Computed values

NSc₃ (space group R3̄c) by GGA-PBEsol → phonon resistivity ρph perpendicular to c at T = 300 K 124.0 μΩ cm, c-axis resistivity due to electron-phonon scattering at 300 K 54.97 μΩ cm, electron-phonon coupling strength λ 0.442, mean free path le of conduction electrons at 300 K 1.942 nm
AgCd₂GaSe₄ (space group I4̄) by PET-OMat-S (machine-learned potential) → lowest optical phonon frequency at Γ (imaginary shown as negative) 37.90 1/cm
STe₂Zr (space group P2₁/m) by rVV10 → atomic volume 26.7 Å³/atom
Al₃CuLu₂ (space group Cm) by r²SCAN+SOC → N(E) within ~0.2 eV of EF 0.555 states/eV per atom
L12 ZrPt3 (space group Pm-3m) by GGA-PBEsol → atomic volume 16.0 Å³/atom [observed: volume = 15.88 Å³/atom (diffraction)]
B₃CPt₈ (space group P4/mmm) by OFR2 → atomic volume 12.9 Å³/atom
ordered In₀.₅Ga₀.₅As₀.₅Sb₀.₅ (space group P4̄m2) by LAK (remark: doubtful: it includes the strain energy of another functional's geometry) → formation energy per atom -0.32 eV per atom
Be₈OSe₇ (space group P3m1) by r²SCAN → theoretical density 4.235 g/cc, average nearest-neighbor distance 2.052 Å, unit-cell parameter a 7.082 Å, cell parameter along the c axis 5.786 Å, average distance between O and its 4 nearest neighbours 1.780 Å, average distance between Se and its 4 nearest neighbours 2.237 Å
BrClFr (space group C2/m) by DD-r²SCANH → computed VBM–CBM gap 4.63 eV
Cu₂LiPtTi₈ (space group C2/m) by HSE06 → formation energy per atom -0.20 eV per atom
Mo₃S₅Te (space group P3m1) by optB88-vdW → atomic volume 19.4 Å³/atom
BaCa₅HfO₈ (space group Immm) by HSE06 → atomic volume 15.5 Å³/atom